Calculated properties

Crystal & Space group & Case & Functional & Remark & Volume per atom [Å^3/atom] & measured \\
\hline
BaSnO3 & R-3c & - & rigid-ion Morse (force field) & doubtful & 14.0 & BaSnO3 (Pm-3m): volume = 13.87 Å³/atom (diffraction) \\
Nb & Fddd & +0.75% biaxial strain in the (010) plane & HSE06 & - & 18.3 & unstrained Nb (Im-3m): volume = 17.98 Å³/atom (diffraction) \\